Crystal & Space group & System & experiment & Functional & Remark & Result \\
\hline
ZrCo$_{4}$Ga$_{4}$Al$_{4}$ & I4/mmm, No. 139 & - & - & PBE & - & total magnetic moment per atom 0.00 Bohr magnetons per atom \\
Ga$_{2}$AlSbAs$_{2}$ & Cm, No. 8 & -1% biaxial strain in the (001) plane & - & PBEsol & - & mean atomic volume 24.5 A^3/atom \\
ThPt$_{2}$Si$_{2}$ & P4/nmm, No. 129 & -1% biaxial strain in the (001) plane & - & PBEsol & - & electronic density of states near the Fermi level (within about 0.2 eV) 0.339 states/eV per atom; elastic strain energy 2.521 meV atom⁻¹; mean in-plane stress (negative in compression) -2.418 GPa \\
E-phase TiNiSi & - & - & volume 13.19 Å³/atom (diffraction) & PBEsol & - & mean atomic volume 12.8 A^3/atom \\
wurtzite BP & P6$_{3}$mc, No. 186 & -0.5% biaxial strain in the (0001) plane & - & PET-OMat-S (machine-learned potential) & - & frequency of the lowest Γ-point optical mode (negative values denote imaginary frequencies) 213.5 cm-1 \\
InAlPSb & R3m, No. 160 & - & - & PBE & - & computed bandgap 0.00 eV \\
As$_{3}$Se$_{2}$S & P-3m1, No. 164 & - & - & PBEsol & - & lattice parameter a 3.890 Å; cell parameter along the c axis 9.142 Å; mass per unit volume 5.750 g/cc; mean distance to the closest neighbouring atom 2.698 Å; shortest S–X distance (X in the first shell) 2.652 Å; longest S bond length in the first coordination shell 2.652 Å \\
WMoSi$_{4}$ & Cmmm, No. 65 & -3% biaxial strain in the (100) plane & - & PET-OMAD-S (machine-learned potential) & - & frequency of the lowest Γ-point optical mode (negative values denote imaginary frequencies) 191.0 cm-1 \\
2H-ZnSe & - & started as wurtzite & ZnSe (F-43m): shear modulus 29.1 GPa, Young's modulus 70 GPa & Stillinger-Weber (force field) & - & G$_{H}$ 27.08 GPa; polycrystalline Young's modulus (Hill) 71.02 GPa; C$_{11}$ 100.5 GPa; C$_{12}$ 45.30 GPa; C$_{13}$ 42.39 GPa; C$_{33}$ 103.2 GPa \\
InAlPAs & Pm, No. 6 & - & - & PBEsol & - & mass per unit volume 4.279 g/cc; mean distance to the closest neighbouring atom 2.447 Å; lattice parameter a 7.067 Å; b 4.080 Å; cell parameter along the c axis 7.071 Å; angle between the a and c axes of the conventional cell 109.5 degrees \\
NbNBr & Pmn21 & +1.5% uniaxial strain along [100], other dimensions held & - & r2SCAN+D3(BJ) & - & mean distance to the closest neighbouring atom 2.132 Å; shortest N–X distance (X in the first shell) 1.863 Å; longest N bond length in the first coordination shell 2.077 Å \\
ZrVSb$_{2}$Cl$_{2}$ & - & two-dimensional (2D) nanosheet & - & AM05 & doubtful: it includes the strain energy of another functional's geometry & ΔE$_{f}$ -0.71 eV/atom \\
tetragonal YOCl & P4/nmm & -1.5% biaxial strain in the (001) plane & - & GW (G₀W₀@PBEsol) & - & computed bandgap 6.57 eV \\
Ga$_{2}$AlInO$_{6}$ & R3, No. 146 & at 2 GPa & - & PBEsol & - & mean atomic volume 10.0 A^3/atom \\
GaAlN$_{2}$ & P3m1, No. 156 & -2% biaxial strain in the (0001) plane & - & PET-OMAD-S+D3(BJ) (machine-learned potential) & - & elastic strain energy 12.17 meV atom⁻¹; mean in-plane stress (negative in compression) -9.366 GPa \\
Ti$_{4}$CdSnC$_{2}$ & P-6m2, No. 187 & +2.4% biaxial strain in the (0001) plane & - & LDA & - & electronic density of states near the Fermi level (within about 0.2 eV) 0.442 states/eV per atom; elastic strain energy 15.51 meV atom⁻¹; mean in-plane stress (negative in compression) 7.753 GPa \\